crystal  symmetry  system  experiment  functional  remark  result
Ta2WReS8  Pmm2  +2% biaxial strain in the (010) plane, other dimensions held  -  PBE+D3(BJ)  -  calculated VBM–CBM gap 0.0 eV
Ti2ZrHf2S10  -  ultrathin sheet, +0.5% in-plane uniaxial strain perpendicular to the shortest lattice vector  -  DFT (PBEsol)  -  ionization energy 6.1 eV
cassiterite (SnO2)  -  under biaxial strain of +1.6% in the (001) plane  unstrained SnO2 (P42/mnm): band gap = 3.6 eV (bulk)  HSE06@PBE  -  calculated VBM–CBM gap 2.6 eV
Ru3Mn3AsP2  #174  -  -  PET-OMat-S (machine-learned potential)  -  isotropic shear modulus μ (Hill approximation) 76.02 GPa; Young's modulus (Voigt–Reuss–Hill average) 198.8 GPa; C11 284.2 GPa; C12 124.9 GPa; C13 124.6 GPa; C33 238.2 GPa
YScTa2O8  P2  +1% biaxial strain in the (001) plane  -  DFT (PBEsol)  doubtful  average electron effective mass 1.91 m_e
BiTaCaO6  #216  in the CaTaNbO6 lattice  -  DFT (PBE)  -  calculated VBM–CBM gap 2.0 eV
PdSe  #225  -  -  SevenNet-l3i5 (machine-learned potential)  -  energy per atom referenced to the P42/m structure 109.5 meV/atom
AuPt  #187  under biaxial strain of +0.75% in the (0001) plane  -  EAM (force field)  -  elastic strain energy 1.496 meV/atom; direction-averaged in-plane stress σip (positive for tension) 1.844 GPa
cubic perovskite PbCsF3  -  under biaxial strain of -1.5% in the (001) plane  -  MACE-MPA-0 (machine-learned potential)  without LO-TO splitting  ω_max(Γ) 181 cm-1
ordered MoS1.5Te0.5  #44  under biaxial strain of +1.5% in the (010) plane  -  DFT-LDA  -  calculated VBM–CBM gap 0.3 eV
Fe2Pt3PdNi2  Pmm2  -  -  DFT (PBE)  -  ΔHf -0.2 eV/atom
ordered PbSe0.5Te0.5  #166  -  -  DFT-LDA  -  volume per atom 30 Å³/atom
GaCuS2  #156  under biaxial strain of -1% in the (10-10) plane  unstrained GaCuS2 (I-42d): volume = 18.75 Å³/atom (diffraction)  DFT (PBE)  -  volume per atom 19 Å³/atom
SnPbI4  #166  +1.5% biaxial strain in (0001), no Poisson relaxation  -  optB88-vdW  -  average electron effective mass 0.38 m_e
MoWTe4  C2/m  +3.6% uniaxial strain along [010]  -  rev-vdW-DF2  -  unit-cell edge length a 28.60 Å; b 3.663 Å; c-axis lattice parameter 6.075 Å; theoretical density 8.438 g/cm³; mean nearest-neighbour distance 2.725 Å; minimum distance from W to its nearest neighbors 2.725 Å
VMo2N3  P-6m2  -  -  SevenNet-0 (machine-learned potential)  -  volume per atom 10 Å³/atom
K4Co8Sn  C2/m  -  -  DFT (PBE)  -  maximum atom-resolved spin moment 1.820 μ_B
H2ZnO2  -  sheet  -  PBE+D3  -  calculated smallest direct gap 2.940 eV
Ga9Fe3Dy  #12  -  -  DFT (PBE)  -  ΔHf -0.2 eV/atom
Na3PS2Se2  #9  Cc ordering  -  DFT (PBEsol)  doubtful: the cells may differ in a second way, such as a distortion that only some of them made, so their differences needn't come from the stated change  average electron effective mass 0.56 m_e
Ti2LaNaO6  #38  +2.4% biaxial strain in (010), no Poisson relaxation  -  DFT (PBEsol)  -  mean nearest-neighbour distance 2.045 Å; minimum distance from Na to its nearest neighbors 2.556 Å; distance from sodium to the furthest atom in its first coordination sphere 3.034 Å
Bi2VSr  #139  under biaxial strain of -1.5% in the (001) plane  -  DFT (PBEsol)  -  relative change in the (001) interplanar spacing 1.686 %
layered hexagonal AlN  -  -  AlN (P63mc): electronic permittivity = 4.6  PBE+D3  -  lowest Γ-point phonon frequency excluding acoustic modes (imaginary reported as negative) 217.7 cm-1; average high-frequency dielectric constant 4.654
alpha-cristobalite GeO2  #92  under biaxial strain of -2.4% in the (001) plane  -  PET-MAD-S 1.6 (machine-learned potential)  -  elastic strain energy 2.341 meV/atom; direction-averaged in-plane stress σip (positive for tension) -1.105 GPa